Relaxed structures from a DFT study of Cd on Ga's site in Ga2O3 (R-3c)

They can include metastable forms and reference structures, such as a clean host or a free molecule. Learned potentials proposed many of the starting structures, and made any amorphous part.

A periodic cell (CdGa31O48, charge -1), relaxed in r2SCAN with forces of up to 0.28 eV/Å left:
80
Lattice="-4.9855 -8.6352 0 -9.971 0 0 -4.9855 -2.8784 -8.9624" pbc="T T T"
Ga -14.953 -8.636 -8.665
Ga -9.971 -8.59 -8.683
Ga -12.422 -4.34 -8.683
Ga -7.517 -4.343 -8.684
O -8.84 -9.851 -7.888
O -14.078 -4.688 -7.887
O -6.989 -2.733 -7.886
O -14.029 -10.051 -7.825
O -11.696 -8.768 -7.841
O -16.641 -8.728 -7.826
O -14.19 -7.128 -7.825
O -9.195 -7.034 -7.849
O -11.462 -5.789 -7.85
O -6.495 -5.748 -7.841
O -9.249 -4.446 -7.849
O -11.714 -2.752 -7.841
Cd -4.984 -2.879 -7.24
Ga -12.462 -7.209 -7.013
Ga -7.465 -7.193 -7.014
Ga -9.978 -2.871 -7.013
Ga -17.449 -10.06 -6.42
Ga -12.475 -10.085 -6.42
Ga -14.94 -5.766 -6.421
Ga -9.969 -5.758 -6.431
O -15.711 -10.204 -5.587
O -13.22 -8.511 -5.586
O -8.23 -8.49 -5.582
O -15.932 -7.199 -5.587
O -10.947 -7.192 -5.598
O -13.203 -5.902 -5.583
O -8.236 -5.89 -5.6
O -10.724 -4.196 -5.6
O -8.475 -2.887 -5.581
O -10.801 -10.154 -5.51
O -5.747 -4.284 -5.51
O -13.359 -2.84 -5.51
Ga -14.954 -8.637 -4.775
Ga -9.978 -8.633 -4.771
Ga -12.455 -4.314 -4.772
Ga -7.475 -4.329 -4.771
Ga -4.984 -2.88 -4.274
Ga -12.464 -7.192 -4.183
Ga -7.478 -7.201 -4.184
Ga -9.964 -2.88 -4.183
O -6.492 -8.637 -3.355
O -14.2 -7.327 -3.354
O -9.22 -7.318 -3.367
O -11.695 -5.622 -3.368
O -8.989 -4.331 -3.368
O -3.995 -4.302 -3.359
O -6.709 -3.022 -3.358
O -9.213 -1.307 -3.353
O -4.245 -1.31 -3.358
O -11.504 -8.615 -3.322
O -6.727 -5.658 -3.322
O -11.674 -2.998 -3.322
Ga -9.968 -5.758 -2.534
Ga -4.968 -5.747 -2.546
Ga -7.474 -1.459 -2.545
Ga -2.506 -1.432 -2.547
Ga -9.987 -8.638 -1.962
Ga -12.453 -4.301 -1.962
Ga -7.465 -4.337 -1.962
Ga -14.954 -8.637 -1.939
O -8.26 -8.767 -1.169
O -13.427 -5.732 -1.168
O -8.219 -2.779 -1.17
O -13.226 -8.767 -1.094
O -10.729 -7.065 -1.125
O -5.736 -7.078 -1.093
O -8.458 -5.764 -1.124
O -10.719 -4.449 -1.125
O -5.731 -4.449 -1.123
O -3.252 -2.746 -1.123
O -10.944 -1.434 -1.093
O -5.967 -1.447 -1.121
Ga -12.457 -7.164 -0.301
Ga -7.506 -7.21 -0.3
Ga -9.943 -2.902 -0.3
Ga -4.983 -2.88 -0.3

A periodic cell (CdGa31O48, charge +1, atomic moments summing to 1.8 μB), relaxed in r2SCAN with forces of up to 0.19 eV/Å left:
80
Lattice="-4.9855 -8.6352 0 -9.971 0 0 -4.9855 -2.8784 -8.9624" pbc="T T T"
Ga -14.954 -8.636 -8.689
Ga -9.985 -8.588 -8.7
Ga -7.51 -4.36 -8.702
Ga -12.41 -4.329 -8.701
O -8.888 -9.922 -7.874
O -9.207 -7.049 -7.852
O -11.469 -5.773 -7.854
O -14.112 -4.615 -7.871
O -9.228 -4.45 -7.853
O -6.901 -2.743 -7.874
O -13.999 -10.068 -7.84
O -11.699 -8.777 -7.837
O -16.672 -8.738 -7.847
O -14.187 -7.091 -7.842
O -6.484 -5.747 -7.838
O -11.719 -2.746 -7.839
Ga -12.445 -7.2 -7.018
Ga -7.482 -7.182 -7.019
Ga -9.976 -2.89 -7.02
Cd -4.984 -2.881 -7.038
Ga -17.396 -10.035 -6.43
Ga -12.519 -10.049 -6.424
Ga -14.947 -5.825 -6.422
Ga -9.969 -5.758 -6.433
O -15.693 -10.204 -5.599
O -13.231 -8.493 -5.595
O -8.231 -8.501 -5.601
O -15.942 -7.217 -5.595
O -10.947 -7.195 -5.603
O -13.212 -5.892 -5.601
O -8.233 -5.887 -5.604
O -10.727 -4.193 -5.605
O -8.462 -2.882 -5.601
O -10.805 -10.171 -5.509
O -5.729 -4.278 -5.507
O -13.377 -2.824 -5.509
Ga -14.954 -8.638 -4.757
Ga -9.954 -8.604 -4.762
Ga -12.442 -4.347 -4.761
Ga -7.512 -4.322 -4.76
Ga -12.464 -7.201 -4.186
Ga -7.473 -7.199 -4.187
Ga -9.971 -2.877 -4.189
Ga -4.987 -2.878 -4.126
O -11.489 -8.636 -3.355
O -6.494 -8.634 -3.356
O -14.196 -7.328 -3.355
O -9.21 -7.32 -3.364
O -11.703 -5.633 -3.364
O -6.718 -5.636 -3.355
O -8.994 -4.318 -3.365
O -3.996 -4.322 -3.361
O -11.7 -3.003 -3.357
O -6.728 -3.014 -3.359
O -9.218 -1.31 -3.356
O -4.226 -1.302 -3.359
Ga -9.968 -5.758 -2.549
Ga -4.975 -5.763 -2.54
Ga -7.486 -1.445 -2.541
Ga -2.488 -1.432 -2.541
Ga -9.97 -8.637 -1.952
Ga -12.459 -4.319 -1.953
Ga -7.476 -4.32 -1.952
Ga -14.955 -8.636 -1.945
O -13.224 -8.768 -1.102
O -8.241 -8.767 -1.142
O -10.72 -7.069 -1.13
O -5.737 -7.076 -1.101
O -13.438 -5.75 -1.144
O -8.459 -5.755 -1.131
O -10.725 -4.456 -1.132
O -5.738 -4.445 -1.135
O -8.229 -2.759 -1.145
O -3.251 -2.755 -1.135
O -10.946 -1.435 -1.102
O -5.96 -1.444 -1.134
Ga -12.447 -7.184 -0.328
Ga -7.494 -7.19 -0.327
Ga -9.966 -2.9 -0.33
Ga -4.983 -2.881 -0.305

A periodic cell (CdGa31O48, charge +3), relaxed in r2SCAN with forces of up to 0.39 eV/Å left:
80
Lattice="-4.9855 -8.6352 0 -9.971 0 0 -4.9855 -2.8784 -8.9624" pbc="T T T"
Ga -14.954 -8.579 -8.67
Ga -9.999 -8.58 -8.704
Ga -7.542 -4.351 -8.72
Ga -12.278 -4.249 -8.702
O -8.872 -9.922 -7.904
O -16.693 -8.672 -7.898
O -9.197 -7.042 -7.865
O -9.243 -4.461 -7.863
O -7.107 -2.709 -7.898
O -11.584 -2.643 -7.946
O -14.048 -9.978 -7.811
O -11.71 -8.765 -7.822
O -14.205 -6.926 -7.823
O -11.466 -5.761 -7.846
O -6.402 -5.651 -7.809
Cd -5.177 -2.827 -7.287
O -13.543 -4.122 -7.092
Ga -12.457 -7.188 -7.006
Ga -7.471 -7.147 -7.014
Ga -9.933 -2.875 -7.019
Ga -17.35 -10.009 -6.558
Ga -12.537 -10.041 -6.398
Ga -9.963 -5.783 -6.437
Ga -14.966 -5.82 -6.286
O -13.182 -3.221 -5.954
O -15.735 -10.222 -5.588
O -8.219 -8.555 -5.631
O -13.259 -8.506 -5.581
O -15.963 -7.239 -5.581
O -10.95 -7.216 -5.606
O -8.229 -5.911 -5.613
O -10.69 -4.23 -5.591
O -8.487 -2.882 -5.582
O -10.786 -10.205 -5.523
O -13.214 -5.97 -5.533
O -5.767 -4.229 -5.527
Ga -9.948 -8.64 -4.806
Ga -14.981 -8.664 -4.74
Ga -12.367 -4.46 -4.69
Ga -7.551 -4.344 -4.748
Ga -12.475 -7.267 -4.163
Ga -7.483 -7.226 -4.182
Ga -9.981 -2.883 -4.18
Ga -5.125 -2.905 -4.129
O -4.222 -1.378 -3.462
O -9.22 -7.351 -3.394
O -6.747 -5.641 -3.354
O -4.026 -4.306 -3.423
O -11.729 -3.027 -3.381
O -11.494 -8.668 -3.345
O -6.504 -8.653 -3.339
O -14.219 -7.343 -3.336
O -11.72 -5.684 -3.331
O -9.018 -4.32 -3.33
O -6.813 -3.021 -3.318
O -9.249 -1.322 -3.325
Ga -9.963 -5.79 -2.556
Ga -5.006 -5.762 -2.552
Ga -2.524 -1.447 -2.583
Ga -7.523 -1.431 -2.52
Ga -9.99 -8.638 -1.989
Ga -12.484 -4.322 -1.957
Ga -14.977 -8.622 -1.936
Ga -7.503 -4.288 -1.916
O -8.268 -8.783 -1.203
O -10.707 -7.054 -1.169
O -13.474 -5.738 -1.176
O -5.945 -1.466 -1.171
O -13.24 -8.77 -1.058
O -5.763 -7.078 -1.071
O -8.479 -5.722 -1.108
O -10.757 -4.471 -1.139
O -5.752 -4.438 -1.141
O -3.238 -2.752 -1.143
O -8.256 -2.693 -1.012
O -10.921 -1.414 -1.03
Ga -12.434 -7.147 -0.399
Ga -10.026 -2.952 -0.381
Ga -7.548 -7.191 -0.341
Ga -4.975 -2.892 -0.319

A periodic cell (CdGa31O48, atomic moments summing to 0.9 μB), relaxed in r2SCAN with forces of up to 0.17 eV/Å left:
80
Lattice="-4.9855 -8.6352 0 -9.971 0 0 -4.9855 -2.8784 -8.9624" pbc="T T T"
Ga -14.959 -8.631 -8.68
Ga -9.978 -8.593 -8.693
Ga -12.408 -4.331 -8.698
Ga -7.518 -4.34 -8.687
O -8.859 -9.895 -7.883
O -11.47 -5.779 -7.852
O -14.096 -4.642 -7.882
O -9.246 -4.45 -7.85
O -6.96 -2.733 -7.886
O -14.027 -10.047 -7.833
O -11.698 -8.768 -7.84
O -16.661 -8.733 -7.834
O -14.19 -7.093 -7.835
O -9.204 -7.045 -7.849
O -6.49 -5.745 -7.838
O -11.716 -2.749 -7.84
Cd -4.989 -2.881 -7.126
Ga -12.451 -7.203 -7.013
Ga -7.476 -7.187 -7.017
Ga -9.977 -2.879 -7.016
Ga -17.425 -10.061 -6.41
Ga -12.504 -10.072 -6.438
Ga -14.949 -5.798 -6.414
Ga -9.968 -5.756 -6.431
O -15.699 -10.205 -5.59
O -13.223 -8.505 -5.594
O -8.23 -8.496 -5.595
O -15.936 -7.211 -5.59
O -10.946 -7.195 -5.601
O -13.208 -5.896 -5.593
O -8.233 -5.888 -5.602
O -10.722 -4.195 -5.599
O -8.47 -2.883 -5.588
O -10.797 -10.166 -5.526
O -5.737 -4.281 -5.512
O -13.358 -2.837 -5.494
Ga -14.952 -8.641 -4.765
Ga -9.962 -8.618 -4.768
Ga -12.446 -4.323 -4.764
Ga -7.492 -4.324 -4.766
Ga -12.464 -7.195 -4.187
Ga -7.475 -7.201 -4.185
Ga -9.968 -2.879 -4.183
Ga -4.967 -2.883 -4.203
O -6.492 -8.636 -3.356
O -14.197 -7.328 -3.355
O -9.216 -7.318 -3.369
O -11.698 -5.628 -3.366
O -8.988 -4.324 -3.364
O -3.994 -4.318 -3.354
O -6.709 -3.017 -3.364
O -9.213 -1.308 -3.353
O -4.239 -1.304 -3.36
O -11.496 -8.63 -3.348
O -6.722 -5.647 -3.339
O -11.677 -3.003 -3.323
Ga -9.967 -5.758 -2.543
Ga -4.972 -5.758 -2.541
Ga -7.478 -1.455 -2.547
Ga -2.499 -1.433 -2.544
Ga -9.98 -8.637 -1.961
Ga -12.456 -4.309 -1.956
Ga -7.469 -4.33 -1.957
Ga -14.955 -8.636 -1.943
O -8.256 -8.768 -1.164
O -13.432 -5.743 -1.153
O -8.226 -2.768 -1.156
O -13.223 -8.769 -1.1
O -10.726 -7.067 -1.131
O -5.736 -7.076 -1.097
O -8.458 -5.761 -1.125
O -10.722 -4.454 -1.126
O -5.735 -4.447 -1.128
O -3.25 -2.75 -1.124
O -10.947 -1.429 -1.094
O -5.963 -1.447 -1.132
Ga -12.45 -7.176 -0.315
Ga -7.503 -7.209 -0.309
Ga -9.964 -2.895 -0.324
Ga -4.982 -2.881 -0.303

A periodic cell (CdGa31O48, charge +2, atomic moments summing to 0.9 μB), relaxed in r2SCAN with forces of up to 0.20 eV/Å left:
80
Lattice="-4.9855 -8.6352 0 -9.971 0 0 -4.9855 -2.8784 -8.9624" pbc="T T T"
Ga -14.955 -8.582 -8.659
Ga -9.995 -8.583 -8.701
Ga -7.554 -4.347 -8.72
Ga -12.272 -4.248 -8.688
O -8.867 -9.924 -7.914
O -16.684 -8.661 -7.886
O -9.191 -7.04 -7.869
O -9.249 -4.457 -7.859
O -7.11 -2.713 -7.892
O -11.581 -2.64 -7.937
O -14.039 -9.972 -7.812
O -11.703 -8.764 -7.828
O -14.201 -6.921 -7.817
O -11.468 -5.768 -7.85
O -6.402 -5.65 -7.815
Cd -5.176 -2.87 -7.369
O -13.526 -4.119 -7.074
Ga -12.45 -7.196 -7
Ga -7.47 -7.145 -7.015
Ga -9.923 -2.86 -7.015
Ga -17.361 -10.01 -6.557
Ga -12.503 -10.051 -6.394
Ga -9.97 -5.777 -6.438
Ga -14.958 -5.82 -6.278
O -13.211 -3.197 -5.93
O -15.738 -10.221 -5.589
O -8.224 -8.554 -5.629
O -13.25 -8.515 -5.581
O -15.96 -7.239 -5.578
O -10.947 -7.217 -5.605
O -8.233 -5.912 -5.614
O -10.696 -4.226 -5.591
O -8.482 -2.878 -5.576
O -10.763 -10.224 -5.543
O -13.214 -5.977 -5.52
O -5.776 -4.244 -5.532
Ga -9.96 -8.658 -4.814
Ga -14.974 -8.669 -4.746
Ga -12.371 -4.457 -4.7
Ga -7.55 -4.346 -4.749
Ga -12.474 -7.261 -4.165
Ga -7.489 -7.23 -4.184
Ga -9.984 -2.887 -4.19
Ga -5.123 -2.902 -4.169
O -4.225 -1.378 -3.458
O -9.225 -7.35 -3.393
O -6.749 -5.648 -3.352
O -4.027 -4.301 -3.426
O -11.728 -3.02 -3.377
O -11.5 -8.665 -3.34
O -6.505 -8.655 -3.346
O -14.217 -7.345 -3.329
O -11.718 -5.676 -3.33
O -9.019 -4.321 -3.329
O -6.806 -3.025 -3.317
O -9.249 -1.326 -3.324
Ga -5.006 -5.757 -2.555
Ga -2.531 -1.441 -2.582
Ga -9.968 -5.789 -2.546
Ga -7.522 -1.435 -2.519
Ga -9.992 -8.635 -1.991
Ga -12.488 -4.317 -1.966
Ga -14.977 -8.618 -1.943
Ga -7.501 -4.292 -1.918
O -8.269 -8.779 -1.202
O -10.711 -7.052 -1.164
O -13.472 -5.733 -1.179
O -5.947 -1.463 -1.165
O -5.77 -7.08 -1.075
O -8.485 -5.715 -1.103
O -10.761 -4.467 -1.138
O -5.752 -4.439 -1.143
O -3.241 -2.75 -1.141
O -13.243 -8.772 -1.047
O -8.258 -2.695 -1.014
O -10.918 -1.408 -1.026
Ga -12.436 -7.14 -0.389
Ga -10.029 -2.954 -0.38
Ga -7.557 -7.184 -0.324
Ga -4.979 -2.895 -0.313

A periodic cell (CdGa75O114, charge -1), relaxed in r2SCAN:
190
Lattice="7.4783 10.0743 4.4812 12.4638 -1.4392 -4.4812 -4.9855 11.5135 -4.4812" pbc="T T T"
O 8.346 8.264 -7.884
O 5.476 10.227 -7.884
O 8.611 11.731 -7.884
Cd 7.478 10.074 -7.239
Ga 7.488 7.19 -6.414
Ga 4.975 11.508 -6.413
Ga 9.971 11.525 -6.414
O 9.221 4.433 -5.593
O 6.493 5.744 -5.601
O 11.487 5.755 -5.607
O 9.231 7.05 -5.588
O 4.219 7.058 -5.597
O 1.732 8.762 -5.607
O 11.719 8.76 -5.597
O 3.982 10.067 -5.587
O 1.721 11.384 -5.593
O 11.72 11.386 -5.601
O 4.22 13.092 -5.601
O 9.22 13.105 -5.588
O 6.495 14.404 -5.597
O 11.491 14.405 -5.593
O 9.214 15.706 -5.607
O 6.713 8.678 -5.505
O 9.069 10.11 -5.505
O 6.651 11.435 -5.505
Ga 7.481 4.317 -4.779
Ga 12.466 4.334 -4.779
Ga 0.013 8.624 -4.778
Ga 4.981 8.624 -4.762
Ga 9.982 8.637 -4.763
Ga 2.49 12.95 -4.779
Ga 7.471 12.961 -4.762
Ga 12.462 12.956 -4.779
Ga 9.954 17.264 -4.778
Ga 7.478 10.074 -4.259
Ga 12.459 1.488 -4.201
Ga 4.986 5.753 -4.189
Ga 9.969 5.758 -4.187
Ga -2.449 10.053 -4.201
Ga 2.494 10.075 -4.187
Ga 12.466 10.078 -4.189
Ga 4.981 14.393 -4.189
Ga 9.97 14.39 -4.187
Ga 12.423 18.682 -4.201
O 10.73 1.316 -3.358
O 8.23 3.019 -3.362
O 13.227 3.049 -3.368
O 5.966 4.314 -3.363
O 10.948 4.32 -3.363
O 3.248 5.627 -3.363
O 8.23 5.633 -3.361
O 13.218 5.642 -3.365
O 0.769 7.319 -3.365
O 10.729 7.322 -3.357
O -1.481 8.608 -3.368
O 3.468 8.634 -3.357
O 13.444 8.635 -3.363
O 0.76 9.946 -3.362
O -1.734 11.637 -3.358
O 3.255 11.644 -3.361
O 13.222 11.645 -3.362
O 10.948 12.947 -3.361
O 0.992 12.95 -3.362
O 3.246 14.264 -3.363
O 8.235 14.267 -3.357
O 13.211 14.254 -3.362
O 5.741 15.961 -3.363
O 10.725 15.957 -3.363
O 8.445 17.262 -3.365
O 13.437 17.27 -3.358
O 10.687 18.566 -3.368
O 8.386 0.05 -3.344
O 5.722 7.302 -3.324
O 8.466 8.644 -3.343
O 5.745 9.934 -3.343
O 10.757 9.94 -3.324
O 8.223 11.646 -3.343
O 5.955 12.981 -3.324
O -1.658 14.3 -3.344
O 15.705 15.873 -3.344
Ga 4.979 2.887 -2.531
Ga 9.97 2.877 -2.535
Ga 14.966 2.877 -2.542
Ga -2.499 7.188 -2.542
Ga 2.498 7.197 -2.533
Ga 7.476 7.209 -2.544
Ga 12.459 7.2 -2.533
Ga -0.001 11.515 -2.535
Ga 4.997 11.508 -2.544
Ga 9.96 11.506 -2.544
Ga 14.952 11.503 -2.531
Ga 2.503 15.832 -2.531
Ga 7.476 15.825 -2.533
Ga 12.465 15.83 -2.535
Ga 9.967 20.158 -2.542
Ga 2.5 4.333 -1.958
Ga 12.462 4.32 -1.952
Ga 0.003 8.634 -1.952
Ga 14.939 8.634 -1.958
Ga 2.499 12.947 -1.95
Ga 12.455 12.949 -1.95
Ga 4.994 17.256 -1.958
Ga 9.968 17.268 -1.952
Ga 4.979 0.004 -1.947
Ga 7.479 4.326 -1.95
Ga 4.991 8.638 -1.943
Ga 9.965 8.638 -1.943
Ga 7.478 12.946 -1.943
Ga 17.448 12.945 -1.947
Ga 0.006 17.273 -1.947
O 1.522 2.907 -1.167
O 16.663 8.5 -1.166
O 4.248 18.815 -1.167
O 4.233 1.576 -1.119
O 6.501 2.882 -1.121
O -0.754 4.198 -1.123
O 4.237 4.201 -1.129
O 9.213 4.193 -1.123
O 1.739 5.895 -1.124
O 6.724 5.889 -1.116
O 11.706 5.884 -1.125
O 16.682 5.883 -1.123
O 4.004 7.202 -1.115
O 8.99 7.196 -1.117
O 13.966 7.194 -1.124
O 1.735 8.507 -1.125
O 6.723 8.504 -1.109
O 11.702 8.501 -1.115
O 4.229 10.203 -1.117
O 9.215 10.205 -1.109
O 14.184 10.204 -1.13
O 1.517 11.512 -1.123
O 6.495 11.513 -1.109
O 11.479 11.514 -1.116
O 16.46 11.513 -1.118
O 4.23 12.82 -1.116
O 9.214 12.823 -1.117
O 14.195 12.824 -1.121
O 1.738 14.516 -1.121
O 6.727 14.519 -1.115
O 11.703 14.517 -1.123
O 4.012 15.817 -1.129
O 8.992 15.831 -1.125
O 1.741 17.133 -1.119
O 6.728 17.133 -1.124
O 6.505 20.141 -1.123
Ga 2.503 1.476 -0.296
Ga 4.987 5.765 -0.295
Ga 9.971 5.759 -0.299
Ga 2.494 10.072 -0.299
Ga 7.478 10.074 -0.293
Ga 12.455 10.071 -0.295
Ga 17.411 10.065 -0.296
Ga 4.991 14.386 -0.295
Ga 9.968 14.391 -0.299
Ga 2.519 18.681 -0.296
Ga 5.017 2.894 0.296
Ga 2.492 7.196 0.294
Ga 7.48 7.194 0.293
Ga 12.463 7.195 0.294
Ga 4.983 11.513 0.293
Ga 9.971 11.516 0.293
Ga 14.926 11.533 0.296
Ga 2.49 15.796 0.296
Ga 7.478 15.831 0.294
O 5.761 4.464 1.119
O 3.479 5.763 1.121
O 8.461 5.752 1.111
O 5.743 7.077 1.128
O 10.732 7.065 1.108
O 3.244 8.761 1.108
O 8.23 8.765 1.124
O 13.211 8.767 1.121
O 5.968 10.078 1.124
O 10.941 10.071 1.128
O 3.243 11.385 1.112
O 8.236 11.38 1.124
O 13.195 11.392 1.119
O 5.749 13.075 1.128
O 10.73 13.087 1.112
O 3.478 14.366 1.119
O 8.457 14.398 1.108
O 5.743 15.693 1.121
Ga 4.98 8.646 1.945
Ga 9.963 8.625 1.945
Ga 7.49 12.951 1.945
Ga 7.478 10.074 2.542
O 6.5 8.636 3.383
O 9.212 9.947 3.383
O 6.721 11.639 3.383

A periodic cell (CdGa75O114, charge +1, atomic moments summing to 1.8 μB), relaxed in r2SCAN:
190
Lattice="7.4783 10.0743 4.4812 12.4638 -1.4392 -4.4812 -4.9855 11.5135 -4.4812" pbc="T T T"
O 8.318 8.342 -7.874
O 5.559 10.214 -7.874
O 8.558 11.667 -7.874
Cd 7.478 10.074 -7.05
Ga 7.482 7.129 -6.424
Ga 4.924 11.544 -6.424
Ga 10.025 11.551 -6.424
O 9.216 4.445 -5.602
O 6.49 5.733 -5.598
O 11.483 5.764 -5.605
O 4.227 7.064 -5.604
O 9.217 7.062 -5.599
O 1.741 8.761 -5.605
O 11.71 8.764 -5.604
O 3.999 10.075 -5.599
O 1.733 11.384 -5.602
O 11.73 11.39 -5.598
O 4.212 13.101 -5.599
O 9.215 13.087 -5.599
O 6.496 14.395 -5.602
O 11.483 14.395 -5.602
O 9.208 15.699 -5.605
O 6.731 8.68 -5.506
O 9.057 10.124 -5.506
O 6.643 11.418 -5.506
Ga 7.482 4.306 -4.771
Ga 12.467 4.337 -4.782
Ga 0.014 8.623 -4.782
Ga 4.946 8.631 -4.754
Ga 9.994 8.604 -4.754
Ga 2.481 12.956 -4.772
Ga 7.492 12.988 -4.754
Ga 12.47 12.962 -4.772
Ga 9.952 17.265 -4.782
Ga 12.443 1.493 -4.22
Ga 4.985 5.748 -4.188
Ga 9.968 5.748 -4.186
Ga -2.436 10.066 -4.22
Ga 2.486 10.082 -4.186
Ga 12.471 10.079 -4.188
Ga 4.978 14.398 -4.188
Ga 9.978 14.395 -4.186
Ga 12.427 18.666 -4.221
Ga 7.478 10.075 -4.116
O 8.427 0.011 -3.356
O 10.728 1.302 -3.352
O 8.233 3.006 -3.361
O 13.22 3.03 -3.369
O 5.968 4.315 -3.361
O 10.951 4.317 -3.366
O 3.252 5.63 -3.363
O 8.233 5.626 -3.362
O 13.218 5.636 -3.363
O 0.763 7.323 -3.363
O 5.741 7.32 -3.354
O 10.723 7.321 -3.357
O -1.495 8.623 -3.369
O 3.47 8.641 -3.358
O 13.44 8.637 -3.364
O 0.755 9.946 -3.366
O 10.732 9.948 -3.355
O -1.745 11.648 -3.352
O 3.247 11.646 -3.362
O 13.22 11.647 -3.362
O 0.978 12.955 -3.362
O 5.96 12.956 -3.355
O 10.952 12.954 -3.363
O -1.713 14.285 -3.355
O 3.246 14.263 -3.362
O 8.24 14.262 -3.356
O 13.222 14.264 -3.362
O 15.719 15.928 -3.356
O 5.742 15.958 -3.363
O 10.727 15.962 -3.367
O 8.452 17.266 -3.364
O 13.451 17.275 -3.353
O 10.707 18.571 -3.369
O 8.465 8.63 -3.348
O 5.733 9.943 -3.348
O 8.235 11.653 -3.349
Ga 4.984 2.883 -2.538
Ga 9.97 2.886 -2.538
Ga 14.952 2.896 -2.539
Ga -2.477 7.191 -2.539
Ga 2.495 7.196 -2.534
Ga 7.481 7.188 -2.527
Ga 12.463 7.199 -2.534
Ga 0.005 11.51 -2.537
Ga 4.976 11.516 -2.526
Ga 9.976 11.522 -2.527
Ga 14.952 11.511 -2.538
Ga 2.496 15.83 -2.538
Ga 7.476 15.83 -2.535
Ga 12.456 15.829 -2.538
Ga 9.958 20.138 -2.539
Ga 4.988 0.002 -1.954
Ga 2.498 4.329 -1.954
Ga 12.458 4.324 -1.952
Ga 0.008 8.637 -1.952
Ga 14.944 8.635 -1.954
Ga 17.446 12.955 -1.954
Ga -0.001 17.267 -1.955
Ga 4.992 17.26 -1.954
Ga 9.967 17.263 -1.952
Ga 7.477 4.318 -1.946
Ga 4.986 8.638 -1.93
Ga 9.968 8.636 -1.93
Ga 2.492 12.954 -1.947
Ga 7.478 12.952 -1.93
Ga 12.463 12.953 -1.947
O 4.236 1.57 -1.121
O 1.515 2.893 -1.147
O 6.496 2.881 -1.122
O -0.756 4.2 -1.127
O 4.231 4.191 -1.123
O 9.214 4.191 -1.124
O 1.738 5.893 -1.124
O 6.721 5.887 -1.12
O 11.704 5.888 -1.126
O 16.683 5.881 -1.127
O 4.006 7.198 -1.122
O 8.988 7.195 -1.117
O 13.969 7.195 -1.124
O 1.739 8.508 -1.126
O 6.724 8.506 -1.118
O 11.705 8.507 -1.122
O 16.679 8.502 -1.148
O 4.228 10.207 -1.116
O 9.213 10.207 -1.119
O 14.196 10.205 -1.123
O 1.514 11.513 -1.124
O 6.495 11.512 -1.119
O 11.482 11.514 -1.121
O 16.463 11.52 -1.121
O 4.229 12.824 -1.12
O 9.216 12.823 -1.116
O 14.199 12.821 -1.122
O 1.737 14.522 -1.123
O 6.721 14.52 -1.121
O 11.705 14.52 -1.125
O 4.005 15.828 -1.123
O 8.99 15.829 -1.125
O 1.733 17.134 -1.122
O 6.726 17.136 -1.124
O 4.239 18.83 -1.149
O 6.507 20.144 -1.127
Ga 2.507 1.457 -0.327
Ga 4.984 5.76 -0.298
Ga 9.971 5.757 -0.297
Ga 2.491 10.075 -0.297
Ga 7.478 10.075 -0.293
Ga 12.461 10.073 -0.298
Ga 17.426 10.079 -0.327
Ga 4.987 14.392 -0.297
Ga 9.971 14.393 -0.297
Ga 2.5 18.688 -0.328
Ga 5.001 2.89 0.289
Ga 2.49 7.2 0.293
Ga 7.477 7.193 0.297
Ga 12.462 7.193 0.293
Ga 4.982 11.516 0.298
Ga 9.973 11.516 0.296
Ga 14.938 11.523 0.289
Ga 2.492 15.812 0.289
Ga 7.482 15.832 0.293
O 5.746 4.455 1.118
O 3.475 5.764 1.118
O 8.459 5.753 1.116
O 5.742 7.072 1.124
O 10.729 7.063 1.112
O 3.244 8.766 1.113
O 8.23 8.766 1.123
O 13.213 8.764 1.118
O 5.967 10.078 1.123
O 10.946 10.074 1.124
O 3.245 11.386 1.117
O 8.235 11.382 1.123
O 13.211 11.386 1.118
O 5.745 13.08 1.124
O 10.73 13.086 1.117
O 3.476 14.384 1.117
O 8.461 14.397 1.112
O 5.746 15.697 1.118
Ga 4.979 8.641 1.931
Ga 9.968 8.628 1.931
Ga 7.486 12.956 1.931
Ga 7.478 10.075 2.529
O 6.5 8.641 3.379
O 9.209 9.944 3.379
O 6.725 11.638 3.379
